DFT results

CuPt-ordered InGaAs2 (space group #160) by r2SCANh => calculated min. direct gap 0.307 eV; vs experiment: Ga0.5In0.5As (alloy, F-43m): band gap = 0.75 eV
silicon dioxide (space group #180), +1.5% uniaxial strain along [1-100], other dimensions held by PET-OMat-S (machine-learned potential) => E(ε) − E(0) 1.919 meV/atom, σ_uniaxial (tensile > 0) 2.927 GPa
lanthanum yttriate (space group #156), +1.2% uniaxial strain along [1-100] by DFT-PBE => lattice parameter a 3.837 Å, c lattice constant 6.046 Å, calculated density 6.010 g/cm³, average nearest-neighbour interatomic distance 2.330 Å, shortest center-to-vertex distance in the La coordination polyhedron 2.348 Å, maximum first-shell La–neighbour separation r_max 2.637 Å
Hg2TeS (space group #166) by DFT-PBE => elastic tensor component C13 46.33 GPa, elastic tensor component C33 73.66 GPa, elastic tensor component C44 13.71 GPa, ν (Hill average) 0.390, polycrystalline P-wave velocity 2.809 km/s, polycrystalline shear wave velocity 1.194 km/s
HfS2, sheet, -2% uniaxial strain along a shortest lattice vector by DFT-PBEsol => ionization potential 6.29 eV
MoCo (space group R-3m), +1.5% biaxial strain in the (0001) plane, other dimensions held by PET-OMat-S (machine-learned potential) => E(ε) − E(0) 9.011 meV/atom, average in-plane normal stress (+ tensile, − compressive) 7.096 GPa
TaNbC (space group #164), +1.5% biaxial strain in the (11-20) plane by optB86b-vdW => average volume per atom 14.2 A^3/atom
Al3GaP4 (space group #8), +3.6% uniaxial strain along [010] by HSE06@PBE => calculated energy gap 1.97 eV
Tl3AsSe3 (space group R3m) by DFT-PBE => average volume per atom 31.8 A^3/atom; vs experiment: volume = 28.50 Å³/atom (diffraction)
ScAgSe2 (space group #19) by DFT-PBEsol => directionally averaged hole effective mass (harmonic mean) 0.469 mₑ
spinel tricobalt tetraoxide, -4.5% biaxial strain in the (001) plane by DFT-PBE => total magnetic moment per atom 0.00 Bohr magnetons per atom
TaW2N3 (space group #187), +2% uniaxial strain along [0001] by CHGNet 0.3.0 (machine-learned potential) => average volume per atom 10.6 A^3/atom
Ga3AlN4 (space group #6), +4.5% shear strain between [010] and [001] by DFT (LDA) => calculated min. direct gap 2.265 eV; vs experiment: Ga3AlN4 (alloy, P63mc): band gap = 3.95 eV (film, 106 nm, 300 K, spectroscopic ellipsometry)
TaNbN2 (space group #44) by DFT-PBEsol (remark: doubtful: it includes the strain energy of another functional's geometry) => enthalpy of formation -1.37 eV/atom
beryllium dichloride (space group #164), +1.6% uniaxial strain along [1-100], other dimensions held by HSE06@PBE => calculated energy gap 7.16 eV
bismuth monotelluride (space group #225) by DFT (LDA) (remark: without LO-TO splitting) => highest-frequency Γ mode without LO–TO splitting 101 cm^-1; vs experiment: BiTe (P-3m1): highest zone-centre phonon = 128 cm⁻¹ (film, Raman at room temperature)
PbCrF5 (space group #14) by PBE+U => lattice parameter a 5.838 Å, b-axis lattice constant 10.82 Å, c lattice constant 7.865 Å, β (conventional cell) 109.6 degrees
niobia (space group #65), +2% uniaxial strain along [001], other dimensions held by DFT-r2SCAN (remark: doubtful) => CBM effective mass 0.43 mₑ; vs experiment: unstrained Nb2O5 (phase not stated): electron mass = 3 m_e (density-of-states)
Bi3SbSeTe5 (space group #6), -1.6% uniaxial strain along [100] by PBE+D3(BJ) => lattice parameter a 7.353 Å, b-axis lattice constant 4.329 Å, c lattice constant 10.34 Å, calculated density 7.591 g/cm³, average nearest-neighbour interatomic distance 3.005 Å, shortest center-to-vertex distance in the Te coordination polyhedron 2.978 Å
TaWSe3Te (space group #156), +2% uniaxial strain along [1-100], other dimensions held by rev-vdW-DF2 => average nearest-neighbour interatomic distance 2.613 Å, shortest center-to-vertex distance in the Se coordination polyhedron 2.575 Å, maximum first-shell Se–neighbour separation r_max 2.597 Å
ScInGa2O6 (space group #146), -1.5% biaxial strain in the (0001) plane, other dimensions held by DFT (LDA) => calculated min. direct gap 3.463 eV
rock salt rubidium bromide (space group #225), +2% biaxial strain in the (001) plane, other dimensions held by PBE0@PBE => calculated min. direct gap 6.139 eV; vs experiment: unstrained RbBr (NaCl structure, Fm-3m): band gap = 7.2 eV
Ba8NBi4F (space group C2/m), +0.5% uniaxial strain along [001] by PET-MAD-S 1.6 (machine-learned potential) => average volume per atom 38.6 A^3/atom
GeSi3O8 (space group Cmmm) by GW (G0W0 from PBE) => calculated min. direct gap 6.630 eV
Mg7ZnO8 (space group #65) by rigid-ion Morse (force field) => average volume per atom 9.5 A^3/atom
Hf3S4Se2, 2D sheet, +0.75% biaxial strain in its plane by HSE06@PBE => ionization potential 6.52 eV
HfZrTiN3 (space group P3m1), +3% biaxial strain in the (0001) plane by revPBE (remark: doubtful: the k-mesh, or the interpolation on it, may be too coarse) => DOS within ~0.2 eV of EF 0.357 states/eV per atom
MgZnO2 (space group Cm) by DFT-PBE => average volume per atom 12.3 A^3/atom
lanthanum scandium oxide (space group #12), -1.5% biaxial strain in the (100) plane by DFT-r2SCAN => calculated energy gap 3.49 eV; vs experiment: unstrained LaScO3 (Pnma): band gap = 6.0 eV (onset of optical conductivity)
Lu2TaNbO8 (space group #3) by vdW-DF2 => directionally averaged hole effective mass (harmonic mean) 1.814 mₑ
lanthanum oxyselenide (space group #164) by DFT-r2SCAN (remark: doubtful) => CBM effective mass 0.90 mₑ
SrSnTe3 (space group #194) by DFT-PBEsol => average volume per atom 32.8 A^3/atom